First-principles data

1. trigonal SnMgPbS₃ [P3m1, no. 156]: MACE-MPA-0 (machine-learned potential) incompressibility 56 GPa
2. orthorhombic RhV [Cmmm, no. 65]: PET-OMAD-S (machine-learned potential) incompressibility 240 GPa
3. Al3NiPt4 [I4/mmm]: PET-OMat-S (machine-learned potential) incompressibility 198 GPa
4. rhombohedral CdCaO₂ [R-3m, no. 166]: SevenNet-l3i5 (machine-learned potential) incompressibility 109 GPa
5. orthorhombic CuCo [Amm2, no. 38]: EAM (force field) incompressibility 141 GPa
6. NbMoGe4 [C2/m]: PBEsol incompressibility 167 GPa
7. tetragonal CoZr₂ [I4/mmm, no. 139]: EAM (force field) incompressibility 121 GPa; vs observed: CoZr2 (tetragonal CuAl2-type, I4/mcm): bulk modulus = 100 GPa (303 K, high-pressure synchrotron XRD)
8. tetragonal Ni₄CaSr₃C₄ [I-42m, no. 121]: PBEsol incompressibility 95 GPa
9. tetragonal Cr₅Ta₃ [P4/mmm, no. 123]: PBEsol incompressibility 244 GPa
10. hexagonal ZnPtZr [P-62m, no. 189]: r2SCAN incompressibility 160 GPa
11. LiCd2AlS4 [I-42m]: PET-OMat-S+D3(BJ) (machine-learned potential) incompressibility 52 GPa
12. rhombohedral GaAuCaBa [R3m, no. 160]: PET-OMAD-S (machine-learned potential) incompressibility 27 GPa
13. monoclinic Ga₄Al₄P₃As₄Sb [Pm, no. 6]: GFN1-xTB (tight binding) incompressibility 65 GPa
14. trigonal PtLiRbF₆ [P312, no. 149]: PBEsol incompressibility 26 GPa
15. cubic CdNiCoMn [F-43m, no. 216]: PET-OMat-S (machine-learned potential) incompressibility 137 GPa
16. tetragonal Ni₂Au [I4/mmm, no. 139]: EAM (force field) incompressibility 132 GPa